Task: estimate the HSE06@PBE result for hexagonal GeSb4Te7 in P-3m1 (remark: doubtful: the step to a band edge, which was taken from another method's bands, may not hold here).
Answer: computed minimum direct band gap 0.239 eV

Q: What does PBE0@PBE give for cubic potassium cadmium fluoride in Pm-3m (at 6 GPa)?
A: The computed minimum direct band gap is 8.368 eV.

Task: estimate the HSE06@PBE result for NbTa3O10 in Pm (uniaxial strain ∥ [001]: +1.5%, transverse dimensions constant).
Answer: computed minimum direct band gap 4.396 eV

Q: What does HSE06@PBE give for InGa5P6 in Cm?
A: The computed minimum direct band gap is 1.976 eV.

Q: What does PW91 give for AlN (aluminum nitride) in F-43m?
A: The computed minimum direct band gap is 4.173 eV.
When AlN (F-43m) is measured, the smallest direct gap is 5.93 eV (film, spectroscopic ellipsometry).

Task: estimate the GGA-PBE result for CuAgSc2Cl8 in P-4 (+4.5% biaxial strain in (110), no Poisson relaxation).
Answer: computed minimum direct band gap 2.192 eV

Q: What does PBE0 give for A-type scandium oxide?
A: The computed minimum direct band gap is 6.427 eV.
In experiments on Sc2O3 (Ia-3), the band gap is 6.0 eV (approximate).

Task: estimate the SCAN result for Ba2ZrTiO6 in Fm-3m.
Answer: computed minimum direct band gap 2.818 eV

Q: What does HSE06@PBE give for Al2BiLaO6 in P-3m1?
A: The computed minimum direct band gap is 3.852 eV.

Task: estimate the GW (G0W0 from PBEsol) result for wurtzite magnesium oxide in P6_3mc.
Answer: computed minimum direct band gap 5.694 eV
Experiment gives MgO (rock salt, Fm-3m) a band gap of 7.83 eV.

Task: estimate the HSE06@PBE result for In2B4N3P3 in Amm2.
Answer: computed minimum direct band gap 1.417 eV

Q: What does HSE06 give for MgSnN2 (magnesium tin nitride) in P3m1 (keeping the MgGeN2 lattice)?
A: The computed minimum direct band gap is 1.530 eV.
Experimentally, unstrained MgSnN2 (alloy, Fm-3m) has a band gap of 2.3 eV.

Q: What does LDA give for wurtzite silicon carbide (ε_biax = +2% in the (11-20) plane)?
A: The computed minimum direct band gap is 3.962 eV.
In experiments on unstrained SiC (cubic, F-43m), the smallest direct gap is 6.0 eV (300 K).

Q: What does HSEsol give for beta-tin nitride (ε_biax = -1% in the (0001) plane)?
A: The computed minimum direct band gap is 1.402 eV.
Experiment gives unstrained Sn3N4 (γ, spinel, Fd-3m) a band gap of 1.6 eV (direct, approximate).

Q: What does HSE06@PBE give for LiNa3S4 in P-6m2 (under uniaxial strain of -2% in the [0001] direction)?
A: The computed minimum direct band gap is 2.320 eV.

Task: estimate the RPBE result for Pb2ScNbO6 (lead scandium niobate) in P4/mmm.
Answer: computed minimum direct band gap 1.426 eV
In the lab, Pb2ScNbO6 (alloy, Pm-3m) shows a band gap of 3.2 eV (optical absorption edge).

Task: estimate the r²SCAN result for CaF2 in Fm-3m (+2% biaxial strain in the (001) plane).
Answer: computed minimum direct band gap 7.903 eV
In the lab, unstrained CaF2 (Fm-3m) shows a smallest direct gap of 12.1 eV (far-UV reflectance).

Q: What does SCAN give for AlScN2 in Cm (-1.5% biaxial strain in (010), no Poisson relaxation)?
A: The computed minimum direct band gap is 3.816 eV.

Task: estimate the HSE06 result for rock-salt cesium fluoride.
Answer: computed minimum direct band gap 7.515 eV

Task: estimate the HSE06@PBE result for Ca2SiN2Cl2 in C2/m (at 2 GPa).
Answer: computed minimum direct band gap 4.457 eV

Task: estimate the PBE0@PBE result for SiO2 (silica) in C2 ([100]–[010] shear strain: +1.2%).
Answer: computed minimum direct band gap 8.307 eV
In experiments on unstrained SiO2 (P42/mnm), the optical gap is 8.75 eV (single crystal, 290 K, optical absorption threshold).

Task: estimate the PBE0@PBE result for YAlSe3 in R32 (-3% biaxial strain in the (0001) plane, other dimensions held).
Answer: computed minimum direct band gap 2.829 eV

Q: What does r2SCANh give for GaScB2N4 in P-42m?
A: The computed minimum direct band gap is 3.725 eV.

Q: What does GGA-PBE give for an atomically thin sheet of As2Se3 (arsenic triselenide) (-1.6% uniaxial strain along the shortest lattice vector)?
A: The computed minimum direct band gap is 1.747 eV.

Q: What does GGA-PBEsol give for Zn3CdO4 in P3m1 (under uniaxial strain of +3% in the [0001] direction) (remark: doubtful: the gap is so narrow that the bands may be crossed or inverted)?
A: The computed minimum direct band gap is 0.072 eV.
Experimentally, Zn3CdO4 (alloy, P63mc) has a band gap of 2.46 eV (film, near-band-edge luminescence).

Q: What does HSE06@PBE give for NbTaNa2O6 in Fm-3m (under uniaxial strain of +2% in the [110] direction)?
A: The computed minimum direct band gap is 3.729 eV.

Task: estimate the GGA-PBEsol result for Ti2CaBaO6 in Fm-3m (ε_biax = +0.75% in the (111) plane).
Answer: computed minimum direct band gap 1.770 eV

Q: What does HSE06@PBE give for 1T-HfS2 in P-3m1?
A: The computed minimum direct band gap is 2.808 eV.

Task: estimate the HSE06 result for RuSe2 (ruthenium diselenide) in Pa-3.
Answer: computed minimum direct band gap 1.236 eV

Task: estimate the r²SCAN result for GeBi3SbS7 in P3m1.
Answer: computed minimum direct band gap 0.849 eV

Task: estimate the PBE+SOC result for VInCs4P4 in I222 ([010]–[100] shear strain: +2.25%).
Answer: computed minimum direct band gap 0.200 eV

Q: What does HSE06@PBE give for α-sodium hydroxide?
A: The computed minimum direct band gap is 4.907 eV.